First-principles data

formula; space group; functional; shear modulus (isotropic average) [GPa]; isotropic Young's modulus [GPa]; isotropic Poisson's ratio; elastic modulus C11 [GPa]; elastic modulus C12 [GPa]; elastic modulus C13 [GPa]; experiment
hexagonal HfB2; -; revPBE+D3; 263; 592; 0.124; 637; 61.1; 127; shear modulus 223 GPa (ceramic), Young's modulus 581 GPa (polycrystal, 97.2% dense, micro-indentation at 3 N), Poisson's ratio 0.12 (polycrystal)
titanite-type CaSi2O5; C2/c; HSE06+D3; 74.1; 196; 0.325; 288; 94.5; 98.1; -
NaSi3BO8; P-1; vdW-DF2; 48.5; 120; 0.239; 213; 18.2; 49.1; -
LiN3; C2/m, no. 12; RPBE; 10.7; 28.6; 0.336; 36.7; 21.2; 10.8; -